Simulation summary

compound & symmetry & case & method & remark & result & measured \\
\hline
hexagonal LiTiNO & P-6m2, #187 & - & SCAN & - & hole mass (harmonic mean over directions) 1.136 m_e & - \\
trigonal BeHg5Se4Te2 & P3m1, #156 & - & HISS & - & calculated smallest direct gap 0.195 eV & - \\
tetragonal LaTaNbCu2 & I-4m2, #119 & - & hybrid DFT (HSE06) & - & calculated band gap 0.00 eV & - \\
Mg2S3O & P21 & - & DFT (LDA) & - & volume 15.6 Å³ per atom & - \\
vacancy-ordered double perovskite Cs2ZrBr6 & - & - & DD-r2SCANH+SOC & - & calculated band gap 5.27 eV & Cs2ZrBr6 (Fm-3m): optical gap 3.76 eV (nanostructure, UV-visible absorption onset) \\
Mg3ZnTi2O8 & R-3m & - & DFT (r2SCAN) & - & volume 10.6 Å³ per atom & - \\
tetragonal Mg3Cu2In & P4/mmm, #123 & - & hybrid DFT (HSE06) & - & density of states within about 0.2 eV of the Fermi level 0.256 states/eV per atom & - \\
tetragonal YIn2Al & P4/mmm, #123 & - & rVV10 & - & calculated band gap 0.00 eV & - \\
Y3AlN & Pm-3m & - & DFT (r2SCAN) & - & highest zone-centre vibration of the computed cell 426.3 cm⁻¹; Poisson's ratio (Hill average) 0.193; longitudinal speed of sound in a polycrystal 6.347 km/s; transverse speed of sound in a polycrystal 3.913 km/s; elastic Debye temperature 460.9 K & - \\
orthorhombic TaNb3AsBi3 & Pmm2, #25 & [010] axis strained by +2.4%, remaining dimensions unchanged & hybrid DFT (HSE06) & - & calculated band gap 0.00 eV & - \\
MgCd3Te4 & P3m1 & - & DFT (r2SCAN) & - & volume 34.9 Å³ per atom & - \\
ZnHfN2 & I-42d & - & DFT (LDA) & - & shear modulus (Hill average) 46.68 GPa; Young's modulus (Hill average) 128.1 GPa; Poisson's ratio (Hill average) 0.372; longitudinal speed of sound in a polycrystal 5.120 km/s; transverse speed of sound in a polycrystal 2.314 km/s & - \\
trigonal CsNaPH & P3m1, #156 & 3 GPa & QSGW & - & calculated smallest direct gap 3.538 eV & - \\
NbWSSe3 & P3m1 & at 4 GPa & rVV10 & without LO-TO splitting & highest zone-center phonon frequency 390 cm⁻¹ & - \\
Ca2MgPAs & Cmc21 & +1.6% biaxial strain in the (010) plane & WC & - & energy relative to the unstrained cell 3.713 meV/atom; mean in-plane stress, positive in tension 1.504 GPa & - \\
tetragonal HfCdZn4 & P4/mmm, #123 & - & DFT (LDA) & - & density of states within about 0.2 eV of the Fermi level 0.319 states/eV per atom & - \\
InAlP2 & P-4m2 & +3% biaxial strain in the (001) plane, other dimensions held & ωB97X & - & calculated band gap 6.31 eV & Al0.5In0.5P (alloy, F-43m): smallest direct gap 2.61 eV (film, 6e+17 carriers per cm³, p-type cladding layer in laser structure, photoreflectance) \\
monoclinic Cu4ZnAl & C2/m, #12 & - & BEEF-vdW & - & formation energy -0.12 eV per atom & - \\
trigonal AlBP2 & P3m1, #156 & - & DFT (r2SCAN) & without LO-TO splitting & highest zone-center phonon frequency 701 cm⁻¹ & - \\
monoclinic Pb6SSe5 & C2/m, #12 & - & DFT (r2SCAN) & - & formation energy -0.68 eV per atom & - \\
tetragonal Zr2NbAu & P4/mmm, #123 & - & TM & - & volume 19.7 Å³ per atom & - \\
orthorhombic Cd3Se2Te & Imm2, #44 & - & DFT (r2SCAN) & doubtful & mean electronic relative permittivity 6.961; long-wavelength refractive index (mean over directions) 2.638 & - \\
Sc2Se2Te & Immm & +1.5% biaxial strain in the (100) plane & r2SCAN+rVV10 & - & calculated band gap 0.98 eV & - \\
Ti2Pd2Zn2InAl & P-4m2 & - & PET-OMat-S (machine-learned potential) & - & volume 16.0 Å³ per atom & - \\